At the HSE06@PBE level, a Br-for-Cl substitution in beta-ZrNCl (1 in 8) shows a calculated widest band gap in the vicinity of the Fermi level of 2.927 eV and a calculated E$_{gap}$ (HOMO-LUMO) of 2.927 eV. As measured, undoped ZrNCl (R-3m) has a band gap of 2.5 eV.
At the HSE06 hybrid DFT level, an Ir-for-Pd substitution in rhombohedral calcium palladium bromide (CaPdBr$_{6}$) in R$\bar{3}$, no. 148 (1 in 4) (remark: doubtful) shows a calculated widest band gap in the vicinity of the Fermi level of 0.900 eV.
At the DFT (PBEsol) level, a Te-for-Sb substitution (site 2 of 6) in monoclinic gallium aluminum antimonide (GaAl$_{5}$Sb$_{6}$) in Cm, no. 8 (16.7% Te) shows a calculated widest band gap in the vicinity of the Fermi level of 0.747 eV and a calculated E$_{gap}$ (HOMO-LUMO) of 0.000 eV.
At the SCAN level, Y substituting for Sc (site 2 of 2) in Sc3Al2N5 in C2/m (1 in 9) shows a calculated widest band gap in the vicinity of the Fermi level of 0.978 eV and a calculated E$_{gap}$ (HOMO-LUMO) of 0.978 eV.
According to DFT (PBE), trigonal indium gallium aluminum nitride (In$_{3}$Ga$_{2}$AlN$_{6}$) in P3m1, no. 156 has a calculated widest band gap in the vicinity of the Fermi level of 0.337 eV and a calculated E$_{gap}$ (HOMO-LUMO) of 0.337 eV.
According to DFT-LDA, a neutral Ba vacancy in cubic barium titanium tin oxide (Ba$_{2}$TiSnO$_{6}$) in Fm$\bar{3}$m, no. 225 (30-atom cell) (remark: doubtful: the moment doesn't fit the electron count, so bands are partly filled on this k-mesh) has a calculated widest band gap in the vicinity of the Fermi level of 3.032 eV and a calculated E$_{gap}$ (HOMO-LUMO) of 0.000 eV.
According to DFT (PBEsol), a neutral Zn vacancy (site 1 of 3) in Mg3Zn5Te8 in Pmm2 (32-atom cell) has a calculated widest band gap in the vicinity of the Fermi level of 1.241 eV and a calculated E$_{gap}$ (HOMO-LUMO) of 0.000 eV.
At the r2SCAN+D3(BJ) level, a Sn-for-In substitution in trigonal ordered In$_{0.25}$Ga$_{0.75}$Se$_{0.75}$S$_{0.25}$ in P3m1, no. 156 (1 in 4) shows a calculated widest band gap in the vicinity of the Fermi level of 0.844 eV and a calculated E$_{gap}$ (HOMO-LUMO) of 0.000 eV.